## Zr2PbGeS6Se2 (space group Cm, No. 8), ε_biax = +1% in the (100) plane, all other strains zero
r²SCAN+D3(BJ) results
mean distance to the nearest neighbour: 2.392 Å
shortest distance from Zr to its first shell of neighbours: 2.623 Å
longest distance from Zr to its first shell of neighbours: 2.882 Å

## AlBN2 (space group P-4m2, No. 115), ε_biax = +2% in the (001) plane, all other strains zero
r2SCAN results
mean distance to the nearest neighbour: 1.737 Å
shortest distance from N to its first shell of neighbours: 1.668 Å
longest distance from N to its first shell of neighbours: 1.855 Å

## MoCo3 (space group P63/mmc), on the lattice of MoRh3
r2SCAN results
remark: doubtful
mean distance to the nearest neighbour: 2.668 Å
mean distance from the Co site to its 12 nearest neighbours: 2.701 Å

## Sc2MoAl2Ga (space group C2/m, No. 12), [010]–[100] shear strain: +1.8%
r2SCAN results
mean distance to the nearest neighbour: 2.787 Å
shortest distance from Sc to its first shell of neighbours: 3.058 Å
longest distance from Sc to its first shell of neighbours: 3.391 Å

## orthorhombic perovskite lanthanum gallate, [100]–[010] shear strain: +1.2%
PBEsol results
mean distance to the nearest neighbour: 2.062 Å
shortest distance from La to its first shell of neighbours: 2.393 Å
longest distance from La to its first shell of neighbours: 2.804 Å

## ordered In0.5Ga0.5Te (space group P3m1, No. 156), ε_biax = +2.4% in the (0001) plane, all other strains zero
r²SCAN+D3(BJ) results
mean distance to the nearest neighbour: 2.704 Å
shortest distance from Te to its first shell of neighbours: 2.739 Å
longest distance from Te to its first shell of neighbours: 2.839 Å

## cubic cadmium peroxide, ε_biax = -3.6% in the (110) plane, all other strains zero
r2SCAN results
mean distance to the nearest neighbour: 1.726 Å
shortest distance from Cd to its first shell of neighbours: 2.228 Å
longest distance from Cd to its first shell of neighbours: 2.263 Å

## germanium disulfide (GeS2) (space group I-42d, No. 122), ε_biax = +3% in the (001) plane, all other strains zero
HSE06 results
mean distance to the nearest neighbour: 2.234 Å
shortest distance from Ge to its first shell of neighbours: 2.234 Å
longest distance from Ge to its first shell of neighbours: 2.234 Å

## Nb3Mo3Al2 (space group R32, No. 155), with the lattice vectors of W3Mo3Al2
r2SCAN results
mean distance to the nearest neighbour: 2.548 Å
mean distance from the Nb site to its 14 nearest neighbours: 2.884 Å

## Ca2SrTi2O7 (space group I4/mmm, No. 139), with the lattice vectors of Ca2SrHf2O7
r2SCAN results
mean distance to the nearest neighbour: 2.134 Å
mean distance from the Ti site to its 6 nearest neighbours: 2.027 Å

## TiAuZn2 (space group F-43m, No. 216), with the lattice vectors of TiPdZn2
r2SCAN results
mean distance to the nearest neighbour: 2.660 Å
mean distance from the Au site to its 8 nearest neighbours: 2.660 Å

## Cu5SbTe2 (space group I4/mmm), on the lattice of Ni5SbTe2
rVV10 results
mean distance to the nearest neighbour: 2.630 Å
mean distance from the Cu site to its first shell of neighbours: 2.705 Å

## Cd2P2O7 (space group C2/m), on the lattice of Co2P2O7
r2SCAN results
mean distance to the nearest neighbour: 1.609 Å
mean distance from the Cd site to its 6 nearest neighbours: 2.176 Å

## PdPt3Zn4 (space group P4/mmm), on the lattice of PdAu3Zn4
r2SCAN results
mean distance to the nearest neighbour: 2.701 Å
mean distance from the Pt site to its first shell of neighbours: 2.843 Å

## ordered AgIn0.5Ga0.5 (space group P4/mmm, No. 123), with the lattice vectors of Mg2InGa
r2SCAN results
mean distance to the nearest neighbour: 2.972 Å
mean distance from the Ag site to its 12 nearest neighbours: 3.085 Å

## CaHfPt2Sn (space group I-4m2, No. 119), with the lattice vectors of CaTiPt2Sn
r2SCAN results
mean distance to the nearest neighbour: 2.728 Å
mean distance from the Hf site to its 8 nearest neighbours: 2.825 Å

## Sc6Bi2SbS3 (space group C2/m, No. 12), under uniaxial strain of +1.6% in the [010] direction, other dimensions fixed
r2SCAN results
mean distance to the nearest neighbour: 2.725 Å
shortest distance from Sb to its first shell of neighbours: 2.913 Å
longest distance from Sb to its first shell of neighbours: 2.930 Å

## trigonal selenium, [0001]–[1-100] shear strain: +2.25%
r²SCAN+D3(BJ) results
remark: doubtful: two programs disagree under rev-vdW-DF2
mean distance to the nearest neighbour: 2.383 Å
shortest distance from Se to its first shell of neighbours: 2.383 Å
longest distance from Se to its first shell of neighbours: 2.385 Å

## ordered In0.25Al0.75As0.5Sb0.5 (space group R3m, No. 160), with the lattice vectors of InAl3P2Sb2
r2SCAN results
mean distance to the nearest neighbour: 2.507 Å
mean distance from the As site to its 4 nearest neighbours: 2.521 Å

## NaMgAs (space group F-43m), on the lattice of NaMgSb
r2SCAN results
mean distance to the nearest neighbour: 3.003 Å
mean distance from the As site to its 8 nearest neighbours: 3.003 Å

## Sc2ZnAl (space group P4/mmm, No. 123), ε_biax = +3% in the (110) plane, all other strains zero
r2SCAN results
mean distance to the nearest neighbour: 2.918 Å
shortest distance from Zn to its first shell of neighbours: 2.900 Å
longest distance from Zn to its first shell of neighbours: 2.958 Å

## K3LuTa2O8 (space group P-3m1, No. 164), with the lattice vectors of K3LuV2O8
r2SCAN results
mean distance to the nearest neighbour: 2.022 Å
mean distance from the Ta site to its 4 nearest neighbours: 1.843 Å

## HgBe3S3Se (space group R3m, No. 160), under uniaxial strain of +2% in the [11-20] direction, other dimensions fixed
r2SCAN results
mean distance to the nearest neighbour: 2.152 Å
shortest distance from S to its first shell of neighbours: 2.063 Å
longest distance from S to its first shell of neighbours: 2.241 Å

## SnFBr (space group C2/m, No. 12), at a pressure of 6 GPa
rVV10 results
remark: doubtful
mean distance to the nearest neighbour: 2.685 Å
shortest distance from Sn to its first shell of neighbours: 2.484 Å
longest distance from Sn to its first shell of neighbours: 2.484 Å

## BaInSiH (space group P3m1, No. 156), with the lattice vectors of BaInGeH
HSE06 results
mean distance to the nearest neighbour: 2.319 Å
mean distance from the Si site to its 3 nearest neighbours: 2.680 Å

## L12 VRh3, under uniaxial strain of +2.4% in the [001] direction, other dimensions fixed
r2SCAN results
mean distance to the nearest neighbour: 2.668 Å
shortest distance from V to its first shell of neighbours: 2.668 Å
longest distance from V to its first shell of neighbours: 2.701 Å

## PdCu4Sb (space group F-43m, No. 216), [001]–[110] shear strain: +2.25%
r2SCAN results
mean distance to the nearest neighbour: 2.562 Å
shortest distance from Sb to its first shell of neighbours: 2.848 Å
longest distance from Sb to its first shell of neighbours: 3.038 Å

## Ba2IrNiO6 (space group Fm-3m), +3% biaxial strain in the (001) plane, other dimensions held
HSE06 results
mean distance to the nearest neighbour: 2.143 Å

## PbCl2 (space group P21/m), +1.5% biaxial strain in the (100) plane, other dimensions held
HSE06 results
mean distance to the nearest neighbour: 2.892 Å
shortest distance from Pb to its first shell of neighbours: 2.886 Å
longest distance from Pb to its first shell of neighbours: 3.147 Å

## montroydite (mercuric oxide)
r²SCAN+D3(BJ) results
remark: doubtful: two programs disagree under rev-vdW-DF2
mean distance to the nearest neighbour: 2.057 Å
lattice constant b: 5.492 Å
lattice constant c: 3.535 Å
shortest distance from Hg to another atom: 2.057 Å
measured: a = 6.613, b = 5.521, c = 3.522 Å (diffraction, on the paper's own axes)

## Ge2STe3 (space group Cm), +1.6% biaxial strain in the (001) plane, other dimensions held
r²SCAN+D3(BJ) results
mean distance to the nearest neighbour: 2.429 Å
shortest distance from Ge to its first shell of neighbours: 2.262 Å
longest distance from Ge to its first shell of neighbours: 2.262 Å

## ordered Al0.75Ga0.25O (space group P1, No. 1), under uniaxial strain of +2.4% in the [001] direction, other dimensions fixed
r2SCAN results
mean distance to the nearest neighbour: 1.816 Å
shortest distance from Ga to its first shell of neighbours: 1.950 Å
longest distance from Ga to its first shell of neighbours: 1.958 Å